Calculated properties

Formula	Symmetry	measured	Theory	Result
Mn4InAlC2	P-6m2	-	PET-OMat-S (machine-learned potential)	elastic tensor component C44 81.44 GPa
TiSnO2S	No. 123	-	SevenNet-0 (machine-learned potential)	elastic tensor component C44 34.42 GPa; νH 0.270; aggregate compressional wave velocity VP 6.267 km/s; transverse acoustic velocity vT in polycrystalline form 3.518 km/s; θD from elastic constants 472.9 K
HgCu5SbO6	No. 163	-	SevenNet-0 (machine-learned potential)	elastic tensor component C44 22.72 GPa; νH 0.424; aggregate compressional wave velocity VP 4.524 km/s; transverse acoustic velocity vT in polycrystalline form 1.647 km/s; θD from elastic constants 239.2 K
trigonal Te	P3221	C44 31 GPa, Poisson's ratio 0.33 (hexagonal), longitudinal speed of sound 2610 m/s, transverse speed of sound 1.41 km/s (polycrystal, 98% dense, ultrasonic pulse-echo), Debye temperature 153 K (trigonal)	DFT-PBEsol	elastic tensor component C44 46.79 GPa; νH 0.234; aggregate compressional wave velocity VP 3.227 km/s; transverse acoustic velocity vT in polycrystalline form 1.902 km/s; θD from elastic constants 198.2 K
Al5P3As2	No. 119	-	GFN1-xTB (tight binding)	elastic tensor component C44 45.02 GPa; νH 0.286; Vickers hardness (empirical model) 5.191 GPa; aggregate compressional wave velocity VP 6.266 km/s; transverse acoustic velocity vT in polycrystalline form 3.430 km/s; θD from elastic constants 409.7 K
KSbS2	R-3m	-	MACE-MPA-0+D3(BJ) (machine-learned potential)	elastic tensor component C44 27.59 GPa; νH 0.288; aggregate compressional wave velocity VP 4.454 km/s; transverse acoustic velocity vT in polycrystalline form 2.431 km/s; θD from elastic constants 273.1 K
HfMoCN	No. 123	-	SevenNet-l3i5 (machine-learned potential)	elastic tensor component C44 70.70 GPa; νH 0.330; aggregate compressional wave velocity VP 6.207 km/s; transverse acoustic velocity vT in polycrystalline form 3.124 km/s; θD from elastic constants 463.6 K
epsilon-indium monoselenide	-	-	revPBE+D3	elastic tensor component C44 14.76 GPa